DFT results

At the DFT-PBE level, B substituting for Si (site 2 of 2) in Ge3Si3N8 (C2) (1 in 6) shows a net μ_spin per cell of 1 μB and a maximum local spin moment of 0.089 μB. According to MACE-MPA-0 (machine-learned potential), a neutral vacant Ga site in alpha-AgGaO2 (R-3m) (28-atom simulation cell, with respect to the elemental phases) has an E_f of 7.5 eV. According to DFT (LDA), the (100) surface of Ni2GaBi (Pmn21) (4.0 Å film) (remark: doubtful: the k-mesh, or the interpolation on it, may be too coarse) has an electronic DOS in a window of about ±0.2 eV centered on the Fermi energy of 0.774 states/eV per atom. At the revPBE level, a (100)-oriented surface of TlInBi2 (Pmma) (9.7 Å thick layer) (remark: doubtful) shows an electronic DOS in a window of about ±0.2 eV centered on the Fermi energy of 0.396 states/eV per atom. At the DFT-PBEsol level, hcp Ni (P6_3/mmc) shows an electronic DOS in a window of about ±0.2 eV centered on the Fermi energy of 2.052 states/eV per atom, an average Fermi velocity of 2.088 10⁵ m/s, a spin polarisation of the electronic states near the Fermi level of -83.29 % and a maximum local spin moment of 0.662 μB. In experiments on Ni (Fm-3m), the ordered moment is 0.6 μB (for Ni, reduced to saturation at 0 K). At the vdW-DF-cx level, an ultrathin sheet of Pt2SSe2Te (P3m1) (3L) (remark: doubtful) shows a work function of 4.9 eV. According to DFT-PBE, D019 Ni3Sn has an electronic DOS in a window of about ±0.4 eV centered on the Fermi energy of 0.807 states/eV per atom. At the DFT-PBE level, a (110)-oriented slab of MgAu (thickness ≈ 9 Å, Y substituted for the outermost Mg) shows a work function of 3.0 eV.